{"formula": "BaMn2O(PO4)2", "sg": "C2", "xc": "r2SCAN+U", "calculated minimum direct energy gap [eV]": 1.79, "calculated Eg^SOC [eV]": 1.76}
{"formula": "CaMgF4", "sg": "C2/c", "case": "(22-1) surface", "xc": "DFT (r2SCAN)", "surface energy σ [J m⁻²]": 0.7}
{"formula": "Al3Ba3N5", "sg": "C2/c", "case": "temperature: 300", "xc": "Boltzmann equation in PBEsol", "average phonon linewidth-to-frequency ratio at 300 K from the Boltzmann transport equation with PBEsol [%]": 1.92, "interband tunnelling share of κ_lat at 300 K (Boltzmann equation, PBEsol functional) [%]": 25.29}
{"formula": "NiO18V11", "sg": "P1", "xc": "DFT (r2SCAN)", "remark": "the magnetic order is undecided", "net magnetic moment μ [Bohr magnetons per atom]": 0.6}
{"formula": "alpha-gadolinium molybdate", "xc": "r2SCAN+U with the gap of HSE06, with independent particles", "k_film(193 nm)": 1.11, "film RI at 193 nm": 2.25}
{"formula": "NbO4Tl", "sg": "C2/c", "case": "temperature: 300", "xc": "DFT (r2SCAN)", "lattice thermal conductivity along the c axis at 300 K (BTE, r2SCAN) [W m⁻¹ K⁻¹]": 2.97}
{"formula": "(0 1 0)-oriented GeLa2MgO6 surface", "sg": "P21/c", "xc": "DFT (r2SCAN)", "surface energy σ [J m⁻²]": 1.4}
{"formula": "Cu2ZrTe3", "sg": "C2/m", "xc": "r2SCAN+rVV10", "atomic volume [Å³/atom]": 25}
{"formula": "SeSiY2", "sg": "I41/amd", "xc": "DFT (r2SCAN)", "atomic volume [Å³/atom]": 25}
{"formula": "(3 3 2)-oriented Hg8In surface", "sg": "I4/mmm", "xc": "r2SCAN+rVV10", "surface energy σ [J m⁻²]": 0.5}
{"formula": "Cu3SeTe3V", "sg": "R3m", "xc": "hybrid DFT (HSE06)", "calculated energy gap [eV]": 1.2}
{"formula": "BiMg2O4", "sg": "C2/m", "xc": "DFT (r2SCAN)", "formation energy from the elements [eV per atom]": -2.0}
{"formula": "dysprosium oxyfluoride", "sg": "R-3m", "xc": "DFT (r2SCAN)", "remark": "4f moments left out", "net magnetic moment μ [Bohr magnetons per atom]": 0.0}
{"formula": "O7OsRa3", "sg": "P4/mbm", "xc": "DFT (r2SCAN)", "rigidity modulus [GPa]": 34, "modulus of elasticity in tension [GPa]": 88}
{"formula": "As4CdGa4S", "sg": "Cm", "xc": "DFT (r2SCAN)", "atomic volume [Å³/atom]": 23}
{"formula": "CaGe2O6Ti", "sg": "P21/c", "xc": "hybrid DFT (HSE06)", "calculated minimum direct energy gap [eV]": 3.29}
{"formula": "BaGeSe4Zn", "sg": "Ama2", "xc": "hybrid DFT (HSE06)", "calculated energy gap [eV]": 2.4, "experimental value": "band gap 2.46 eV (powder)"}
{"formula": "HfO6V2", "sg": "C2/m", "xc": "a symmetry test for piezoelectricity", "highest piezoelectric coupling k² for thickness-longitudinal vibration [%]": 0.0, "maximum longitudinal piezoelectric strain coefficient [pC/N]": 0.0, "magnitude of d33 along [001] [pC/N]": 0.0, "maximum longitudinal piezoelectric stress coefficient [C m⁻²]": 0.00, "largest thin-film transverse piezoelectric coefficient e31,f [C m⁻²]": 0.00, "piezoelectric voltage coefficient g33 along the direction of its maximum [mV m/N]": 0.0}
{"formula": "Ba3Ga4O9", "sg": "P-1", "xc": "DFT (r2SCAN)", "maximum directional lattice thermal conductivity at 300 K from the Boltzmann transport equation with r2SCAN [W m⁻¹ K⁻¹]": 1.72}
{"formula": "4H-zinc(II) sulfide", "xc": "DFT (r2SCAN)", "bulk modulus [GPa]": 78, "experimental value": "ZnS (phase not stated): bulk modulus 77.6 GPa"}
{"formula": "In11La6NbO28", "sg": "C2", "xc": "DFT (r2SCAN)", "net magnetic moment μ [Bohr magnetons per atom]": 0.0}
{"formula": "ZnGeO3", "sg": "Pnma", "xc": "hybrid DFT (HSE06)", "calculated minimum direct energy gap [eV]": 4.06}
{"formula": "Ti2Tc3", "sg": "I4/mmm", "xc": "r2SCAN with the coupling to phonons", "γ (r2SCAN, with SOC correction if any) [mJ/(mol K²)]": 5.37}
{"formula": "SrCr3(P2O7)2", "sg": "P21/c", "xc": "r2SCAN+U", "rigidity modulus [GPa]": 38, "modulus of elasticity in tension [GPa]": 94}